DFT results

MgLa₂SnO₆ (magnesium lanthanum tin oxide) (R3̄) | r2SCAN0 | theoretical smallest direct gap 7.332 eV
Cu2In2Te3S (C2), +2.4% uniaxial strain along [001] | HSE06 hybrid DFT | theoretical smallest direct gap 1.010 eV | E_strained − E_unstrained 1.825 meV/atom | uniaxial stress (+ tensile, − compressive) 0.940 GPa
SiO₂ (silica) (Ama2), at 16 GPa | r2SCAN meta-GGA | theoretical smallest direct gap 7.247 eV [measured: SiO2 (P42/mnm) at ambient pressure: optical gap 8.75 eV (single crystal, 290 K, optical absorption threshold)]
Pb4SnSe3Te2 (I4mm), +1% biaxial strain in the (001) plane | DFT (PBEsol) (remark: doubtful: the gap is so narrow that the bands may be crossed or inverted) | theoretical smallest direct gap 0.140 eV
thortveitite-type lutetium pyrosilicate, at 3 GPa | HSE06 hybrid DFT | theoretical smallest direct gap 6.579 eV | hole eff. mass (directional harmonic avg.) 2.444 m₀ [measured: Lu2Si2O7 (C2/m) at ambient pressure: optical gap 7.15 eV (10 K, exciton peak in synchrotron VUV luminescence excitation)]
wurtzite cadmium oxide, started as Cmc21 | HSE06 hybrid DFT | theoretical smallest direct gap 1.114 eV | relative energy vs. the wurtzite polymorph 0.000 meV/atom [measured: CdO (rock salt, Fm-3m): smallest direct gap 2.3 eV]
Ba2PH (P4/nmm) | HSE06 hybrid DFT | theoretical smallest direct gap 1.338 eV | VRH shear modulus G 14.80 GPa | VRH-averaged elastic modulus E 39.12 GPa | C11 48.41 GPa | C12 38.02 GPa | C13 15.36 GPa
Sb6TeO12 (R-3) | DD-RSH-CAM | theoretical smallest direct gap 4.951 eV